rigid-ion Morse (force field) run on rhombohedral ordered Mg0.2Zn0.8O [R-3m] (remark: without LO-TO splitting) finished: highest-frequency Γ mode without LO–TO splitting = 720 cm-1
Stillinger-Weber (force field) run on WS2, two-dimensional (2D) nanosheet (remark: without LO-TO splitting) finished: highest-frequency Γ mode without LO–TO splitting = 486 cm-1
DFT-r2SCAN run on B1 YSe, (001) biaxial strain, ε = -1.2% (remark: without LO-TO splitting) finished: highest-frequency Γ mode without LO–TO splitting = 222 cm-1
DFT-PBE run on alpha-quartz SiO2 [P3221] (remark: without LO-TO splitting) finished: highest-frequency Γ mode without LO–TO splitting = 1138 cm-1; vs experiment: highest zone-centre phonon = 1157 cm⁻¹ (1.5 K, infrared reflectivity fit)
PBE+D3 run on 2H-SiC [P63mc], -1.5% uniaxial strain along [11-20] (remark: without LO-TO splitting) finished: highest-frequency Γ mode without LO–TO splitting = 833 cm-1; vs experiment: unstrained SiC (3-layer polytype, F-43m): highest zone-centre phonon = 795 cm⁻¹ (Raman)
MACE-MPA-0 (machine-learned potential) run on monoclinic AlGaInSb3 [Cm] (remark: without LO-TO splitting) finished: highest-frequency Γ mode without LO–TO splitting = 284 cm-1
DFT-r2SCAN run on TlSe-type InTlS2 [I4/mcm], +1.5% shear deformation between [001] and [100] (remark: without LO-TO splitting) finished: highest-frequency Γ mode without LO–TO splitting = 337 cm-1
DFT-PBEsol run on lonsdaleite Si (remark: without LO-TO splitting) finished: highest-frequency Γ mode without LO–TO splitting = 504 cm-1; vs experiment: highest zone-centre phonon = 516 cm⁻¹ (4-layer polytype, powder, Raman at room temperature)
DFT-r2SCAN run on orthorhombic BiOBr [Pnma], (001) biaxial strain, ε = +0.75% (remark: without LO-TO splitting) finished: highest-frequency Γ mode without LO–TO splitting = 500 cm-1
MACE-MPA-0 (machine-learned potential) run on rhombohedral Ni2PdMn [R3m] (remark: not the ground state; without LO-TO splitting) finished: highest-frequency Γ mode without LO–TO splitting = 230 cm-1
optB88-vdW run on GaN (remark: without LO-TO splitting) finished: highest-frequency Γ mode without LO–TO splitting = 656 cm-1; vs experiment: highest zone-centre phonon = 692 cm⁻¹ (300 K, inelastic x-ray scattering)
PET-MAD-S 1.6 (machine-learned potential) run on wurtzite ZnS [P63mc], +2% biaxial strain in the (0001) plane, other dimensions held (remark: without LO-TO splitting) finished: highest-frequency Γ mode without LO–TO splitting = 322 cm-1; vs experiment: unstrained ZnS (F-43m): highest zone-centre phonon = 276.9 cm⁻¹ (inelastic neutron scattering at room temperature)
DFT-PBEsol run on tetragonal ordered W0.5Mo0.5O3 [P4cc], (100) in-plane biaxial strain of -1.5%, no out-of-plane cell relaxation (remark: without LO-TO splitting) finished: highest-frequency Γ mode without LO–TO splitting = 1044 cm-1
DFT (LDA) run on NaCl-type SnS (remark: without LO-TO splitting) finished: highest-frequency Γ mode without LO–TO splitting = 55 cm-1
DFT-PBE run on Hg2SeTe [P3m1] (remark: without LO-TO splitting) finished: highest-frequency Γ mode without LO–TO splitting = 148 cm-1
PET-MAD-S 1.6 (machine-learned potential) run on rhombohedral PdPtCs4F12 [R-3m] (remark: without LO-TO splitting) finished: highest-frequency Γ mode without LO–TO splitting = 609 cm-1
PBE+D4 run on trigonal ordered CdS0.5Se0.5 [P3m1], P = 1 GPa (remark: without LO-TO splitting) finished: highest-frequency Γ mode without LO–TO splitting = 269 cm-1
SevenNet-0 (machine-learned potential) run on monoclinic GaSc6N7 [C2/m] (remark: without LO-TO splitting) finished: highest-frequency Γ mode without LO–TO splitting = 656 cm-1
DFT-PBEsol run on MgZnSeTe [Pmm2] (remark: without LO-TO splitting) finished: highest-frequency Γ mode without LO–TO splitting = 284 cm-1
DFT-PBE run on tetragonal ordered Ti0.5Zr0.5O2 [P-4m2] (remark: without LO-TO splitting) finished: highest-frequency Γ mode without LO–TO splitting = 653 cm-1; vs experiment: Ti0.5Zr0.5O2 (zirconium titanate, Zr/Ti disordered, Pbcn): highest zone-centre phonon = 790 cm⁻¹ (powder, Raman spectroscopy)
DFT (LDA) run on wurtzite AlAs [P63mc] (remark: without LO-TO splitting) finished: highest-frequency Γ mode without LO–TO splitting = 363 cm-1; vs experiment: AlAs (zinc blende, F-43m): highest zone-centre phonon = 363 cm⁻¹ (Raman)
PET-OMAD-S (machine-learned potential) run on trigonal ordered Hg0.25Zn0.75Te [P3m1] (remark: without LO-TO splitting) finished: highest-frequency Γ mode without LO–TO splitting = 192 cm-1
DFT-PBEsol run on monoclinic AlScInN3 [P21] (remark: without LO-TO splitting) finished: highest-frequency Γ mode without LO–TO splitting = 681 cm-1
DFT-PBEsol run on trigonal TaCr3CN3 [P3m1], uniaxial strain ∥ [0001]: +1.6%, transverse dimensions constant (remark: without LO-TO splitting) finished: highest-frequency Γ mode without LO–TO splitting = 727 cm-1
PET-MAD-S 1.6 (machine-learned potential) run on tetragonal Sc4YN5 [I4/m], (110) biaxial strain, ε = +1% (remark: without LO-TO splitting) finished: highest-frequency Γ mode without LO–TO splitting = 563 cm-1
DFT-PBE run on wurtzite CuI [P63mc], under uniaxial strain of +1.6% in the [0001] direction (remark: without LO-TO splitting) finished: highest-frequency Γ mode without LO–TO splitting = 130 cm-1; vs experiment: unstrained CuI (F-43m): highest zone-centre phonon = 133 cm⁻¹ (single crystal, 80 K, Raman)
GFN1-xTB (tight binding) run on hexagonal ordered Sn0.5Ge0.5 [P63mc], uniaxial strain ∥ [11-20]: +1.6%, transverse dimensions constant (remark: without LO-TO splitting) finished: highest-frequency Γ mode without LO–TO splitting = 230 cm-1
DFT-PBEsol run on trigonal ordered In0.5Ga0.5Sb [P3m1], (0001) biaxial strain, ε = -1% (remark: without LO-TO splitting) finished: highest-frequency Γ mode without LO–TO splitting = 211 cm-1
PET-MAD-S 1.6+D3(BJ) (machine-learned potential) run on trigonal Ga2In2SSe3 [P3m1], (0001) in-plane biaxial strain of +2%, no out-of-plane cell relaxation (remark: without LO-TO splitting) finished: highest-frequency Γ mode without LO–TO splitting = 288 cm-1
GFN1-xTB (tight binding) run on ZrPtSe4 [P-3m1] (remark: doubtful: it relaxed to a cell whose proportions differ from the given one's by over 8%; without LO-TO splitting) finished: highest-frequency Γ mode without LO–TO splitting = 208 cm-1
PET-MAD-S 1.6 (machine-learned potential) run on orthorhombic Li2CsCl3 [Cmcm] (remark: without LO-TO splitting) finished: highest-frequency Γ mode without LO–TO splitting = 501 cm-1
SevenNet-l3i5 (machine-learned potential) run on hexagonal Ag3P [P63/mmc] (remark: without LO-TO splitting) finished: highest-frequency Γ mode without LO–TO splitting = 254 cm-1